First-principles data

compound & space group & system & experiment & functional & result \\
\hline
CdZnO2 & P3m1 & Cu substituting for Zn, under -0.75% of biaxial strain in the (0001) plane (on the ordered crystal's own axes), 1 in 9 & - & DFT-PBEsol & length of lattice vector a 3.354 Å; c-axis lattice parameter 5.664 Å; ⟨dNN⟩ (dopant site, 4-fold coordination) 1.994 Å; volumetric strain based on volume per atom -0.243 % \\
ordered Ge0.1Si0.9 & R3m, no. 160 & - & - & DFT-PBE & length of lattice vector a 3.884 Å; c-axis lattice parameter 47.57 Å \\
Nb4InC3 & P63/mmc & - & - & DFT-PBEsol & length of lattice vector a 3.140 Å; c-axis lattice parameter 24.75 Å \\
ordered Hf0.25Zr0.75N & C2/m, no. 12 & - & - & DFT-PBEsol & length of lattice vector a 14.01 Å; b 3.204 Å; c-axis lattice parameter 10.66 Å \\
TaSSe & R3m, no. 160 & - & - & PBE+D3(BJ) & length of lattice vector a 3.360 Å; c-axis lattice parameter 18.36 Å; volumetric mass density 8.102 g/cm^3; mean nearest-neighbour distance 2.510 Å; mean spacing of neighbouring layers 6.119 Å \\
ordered Hf0.5Ti0.5GeO4 & Cmmm, no. 65 & vanadium incorporated on the Ge sublattice, 1 of 4 replaced & - & DFT-PBE & length of lattice vector a 6.500 Å; b 6.586 Å; c-axis lattice parameter 6.014 Å; ⟨dNN⟩ (dopant site, 6-fold coordination) 1.956 Å; volumetric strain based on volume per atom 0.402 % \\
PtCoNi2Si4 & Pm, no. 6 & - & - & DFT-PBEsol & length of lattice vector a 5.181 Å; b 3.361 Å; c-axis lattice parameter 5.745 Å; volumetric mass density 8.031 g/cm^3; mean nearest-neighbour distance 2.292 Å; average distance from Pt to its 10 nearest neighbors 2.559 Å \\
YFe2Si2 & I4/mmm, no. 139 & Sb_Si defect, 1 of 10 replaced & - & DFT-PBEsol & length of lattice vector a 3.947 Å; c-axis lattice parameter 9.553 Å; ⟨dNN⟩ (dopant site, 5-fold coordination) 2.461 Å; volumetric strain based on volume per atom 2.751 % \\
Si4C3Ge & I-42m, no. 121 & Ga_Si defect, 1 of 16 replaced & - & DFT-PBE & length of lattice vector a 4.687 Å; c-axis lattice parameter 9.366 Å; ⟨dNN⟩ (dopant site, 3-fold coordination) 2.082 Å; volumetric strain based on volume per atom 0.802 % \\
cubic Laves phase HfZn2 & - & - & a = 7.32 Å (diffraction) & DFT (r2SCAN) & length of lattice vector a 7.277 Å \\
reidite-type HfSiO4 & - & - & a = 4.719, c = 10.433 Å (scheelite type), density 7.76 g/cm³ (scheelite type) & DFT-PBEsol & length of lattice vector a 4.720 Å; c-axis lattice parameter 10.41 Å; volumetric mass density 7.749 g/cm^3; mean nearest-neighbour distance 1.736 Å; average distance from Si to its 4 nearest neighbors 1.658 Å \\
ordered GaSe0.75S0.25 & P3m1, no. 156 & As_S defect, 1 of 4 replaced & - & PBE+D3(BJ) & length of lattice vector a 3.762 Å; c-axis lattice parameter 15.44 Å; ⟨dNN⟩ (dopant site, 3-fold coordination) 2.427 Å; volumetric strain based on volume per atom -0.063 % \\
rutile-type ZrO2 & - & - & - & DFT-PBEsol & length of lattice vector a 4.854 Å; c-axis lattice parameter 3.243 Å \\
HfTaC2 & R-3m, no. 166 & - & - & DFT (r2SCAN) & length of lattice vector a 3.208 Å; c-axis lattice parameter 15.78 Å \\
MgZn5O6 & Cm, no. 8 & - & - & DFT-PBE & length of lattice vector a 17.06 Å; b 3.294 Å; c-axis lattice parameter 5.281 Å; angle β between the conventional lattice vectors a and c 90.00 ° \\
AgNO2 & Imm2, no. 44 & S_N defect, 1 of 8 replaced & - & r2SCAN+D3(BJ) & length of lattice vector a 3.197 Å; b 6.355 Å; c-axis lattice parameter 5.197 Å; ⟨dNN⟩ (dopant site, 2-fold coordination) 1.512 Å; volumetric strain based on volume per atom 1.272 % \\
FeNiP & P-62m, no. 189 & As_P defect (next to 3 Fe and 6 Ni), dopant: As, 11.1% & - & DFT-PBEsol & length of lattice vector a 5.724 Å; c-axis lattice parameter 3.394 Å; ⟨dNN⟩ (dopant site, 9-fold coordination) 2.314 Å; volumetric strain based on volume per atom 1.543 % \\
ordered Hf0.5Zr1.5Au3In3 & I-42m, no. 121 & - & - & DFT-PBE & length of lattice vector a 6.093 Å; c-axis lattice parameter 17.64 Å \\
ordered Mo0.5W0.5S2 & - & 2D form & - & DFT-PBE & length of lattice vector a 3.186 Å; mean nearest-neighbour distance 2.414 Å; vertical height h between the lowest and highest atoms 3.135 Å; average distance from W to its 6 nearest neighbors 2.416 Å; average distance from Mo to its 6 nearest neighbors 2.417 Å \\
epsilon-FeSi-type NiSi & - & Au_Ni defect, dopant: Au, 12.5% & - & DFT-PBEsol & length of lattice vector a 4.560 Å; ⟨dNN⟩ (dopant site, 7-fold coordination) 2.604 Å; volumetric strain based on volume per atom 6.164 % \\
LuScSi2O7 & C2, no. 5 & Ca_Sc defect, 1 of 4 replaced & - & DFT-PBE & length of lattice vector a 6.716 Å; b 8.845 Å; c-axis lattice parameter 4.761 Å; ⟨dNN⟩ (dopant site, 6-fold coordination) 2.357 Å; volumetric strain based on volume per atom 2.239 % \\
bcc Fe & Im-3m, no. 229 & - & a = 2.866 Å (bcc, powder XRD), density 7.8 g/cm³ (bcc) & DFT-PBEsol & length of lattice vector a 2.785 Å; volumetric mass density 8.590 g/cm^3; mean nearest-neighbour distance 2.412 Å; minimum atomic pair distance r_min 2.412 Å \\
RuCoPtNi & P4mm, no. 99 & Cu_Co defect, dopant: Cu, 25% & - & DFT-PBEsol & length of lattice vector a 2.629 Å; c-axis lattice parameter 7.155 Å; ⟨dNN⟩ (dopant site, 12-fold coordination) 2.600 Å; volumetric strain based on volume per atom 0.513 % \\
Au2AgSn & P-6m2, no. 187 & - & - & DFT (LDA) & length of lattice vector a 4.151 Å; c-axis lattice parameter 5.467 Å; volumetric mass density 12.63 g/cm^3; mean nearest-neighbour distance 2.727 Å; minimum atomic pair distance r_min 2.696 Å \\
Ge2SiC & Cm, no. 8 & Ga_Ge defect (next to 3 C and 1 Ge), dopant: Ga, 12.5% & - & DFT-PBEsol & length of lattice vector a 12.28 Å; b 3.456 Å; c-axis lattice parameter 6.049 Å; ⟨dNN⟩ (dopant site, 4-fold coordination) 2.230 Å; volumetric strain based on volume per atom -1.010 % \\
ordered SnS0.5Se0.5 & Pmc21, no. 26 & - & - & rev-vdW-DF2 & length of lattice vector a 4.110 Å; b 4.416 Å; c-axis lattice parameter 11.52 Å; volumetric mass density 5.537 g/cm^3; mean nearest-neighbour distance 2.694 Å; mean spacing of neighbouring layers 5.758 Å \\
ordered In$_{0.25}$Sc$_{0.75}$N & #25 & Hg incorporated on the Sc sublattice (site 3 of 3), biaxial ε$_∥$ = +2% in (001) ∥ {10-10}_hex of the parent lattice, 1 of every 12 & - & DFT-PBE & length of lattice vector a 3.819 Å; b 4.669 Å; c-axis lattice parameter 6.407 Å; ⟨dNN⟩ (dopant site, 5-fold coordination) 2.371 Å; volumetric strain based on volume per atom 0.887 % \\
PdSe & P42/mmc & - & PdSe (P42/m): density 7.8 g/cm³ & DFT-PBEsol & length of lattice vector a 3.654 Å; c-axis lattice parameter 6.412 Å; volumetric mass density 7.194 g/cm^3; mean nearest-neighbour distance 2.430 Å; average distance from Se to its 4 nearest neighbors 2.430 Å \\
TaVO5 & Pmn21, no. 31 & - & - & DFT-PBEsol & length of lattice vector a 3.736 Å; b 3.896 Å; c-axis lattice parameter 12.41 Å; volumetric mass density 5.735 g/cm^3; mean nearest-neighbour distance 1.793 Å; average distance from V to its 2 nearest neighbors 1.668 Å \\
ordered Mg0.5Cd0.25Zn0.25Te & P3m1, no. 156 & - & - & DFT-PBEsol & length of lattice vector a 4.488 Å; c-axis lattice parameter 14.78 Å \\
Ca2VN3 & C2/c, no. 15 & - & a = 5.595, b = 10.41, c = 11.622 Å (powder, 293 K, diffraction, on the paper's own axes) & DFT-PBEsol & length of lattice vector a 5.542 Å; b 10.32 Å; c-axis lattice parameter 11.50 Å; volumetric mass density 3.499 g/cm^3; mean nearest-neighbour distance 1.986 Å; angle β between the conventional lattice vectors a and c 92.23 ° \\
ordered Ga0.25Al0.75Sb & P-4m2, no. 115 & Sn_Sb defect (next to 2 Al and 2 Ga), 1 of 16 replaced & - & DFT (LDA) & length of lattice vector a 4.310 Å; c-axis lattice parameter 12.30 Å; ⟨dNN⟩ (dopant site, 4-fold coordination) 2.617 Å; volumetric strain based on volume per atom -0.010 % \\